PBEsol gives TiHfCa2Sb4 (P2/m) a cell volume per atom of 26 A^3/atom.
r²SCAN predicts that SnPd2Ca (R-3m) (uniaxial strain ∥ [1-100]: +3%) has a cell volume per atom of 21 A^3/atom.
r²SCAN predicts that SrBa2As2 (P-3m1) has a cell volume per atom of 37 A^3/atom.
rMS-RPBEl predicts that BaCaGa (I4mm) has a cell volume per atom of 37 A^3/atom.
PET-OMAD-S (machine-learned potential) gives InPd5 (P4/mmm) a cell volume per atom of 15 A^3/atom.
PBEsol gives Sn5Ge2Si3 (R3m) (at 1 GPa) a cell volume per atom of 27 A^3/atom.
r²SCAN gives V2TiN (P4/nmm) a cell volume per atom of 12 A^3/atom.
r²SCAN predicts that InHg2AgSe4 (I-42m) has a cell volume per atom of 29 A^3/atom.
r²SCAN gives Cd2K2STe2 (C2/m) a cell volume per atom of 34 A^3/atom.
r²SCAN gives Co2ZrCa (P4/mmm) a cell volume per atom of 18 A^3/atom.
r²SCAN predicts that KNa2PO3S (Cm) (-0.5% biaxial strain in the (001) plane) has a cell volume per atom of 16 A^3/atom.
AM05 gives Pd3NiNb4Ta4 (I4mm) (under an applied pressure of 6 GPa) a cell volume per atom of 16 A^3/atom.
HSE12 gives rhombohedral elemental antimony (R-3m) (biaxially strained by -0.5% in the (11-20) plane) a cell volume per atom of 31 A^3/atom. As measured, unstrained Sb (R-3m) has a volume of 29.99 Å³/atom (78 K, diffraction).
PET-MAD-S 1.6 (machine-learned potential) predicts that TaTiSi (I4/mmm) has a cell volume per atom of 16 A^3/atom.
r²SCAN predicts that CsMgBr3 (P63/mmc) has a cell volume per atom of 33 A^3/atom.
r²SCAN gives SnSbAsO6 (P312) a cell volume per atom of 13 A^3/atom.